DFT results

[rVV10] trigonal Pb2Sb2O5 (P-3m1, No. 164): volume = 17 A^3/atom
[CHGNet 0.3.0 (machine-learned potential)] monoclinic VHf3O8 (C2/m, No. 12), uniaxial strain ∥ [010]: +2%: volume = 12 A^3/atom
[PET-OMat-S (machine-learned potential)] tetragonal ZnPdMn2 (P4/mmm, No. 123), ε_biax = -1.2% in the (001) plane (remark: not the ground state): volume = 15 A^3/atom
[PBE+D3(BJ)] VOF3 (P41): volume = 13 A^3/atom; vs experiment: VOF3 (P21/c): volume 13.02 Å³/atom (183 K, diffraction)
[MACE-MPA-0 (machine-learned potential)] rhombohedral SnPb (R-3m, No. 166), ε_biax = +3% in the (10-10) plane: volume = 30 A^3/atom
[LDA] trigonal In2PI (P3m1, No. 156), 1.5 GPa: volume = 26 A^3/atom
[PBE+D3(BJ)] orthorhombic AuAgLi3Cl5 (Imm2, No. 44): volume = 18 A^3/atom
[GGA-PBEsol] hexagonal GaSiN2 (P63/mmc, No. 194): volume = 11 A^3/atom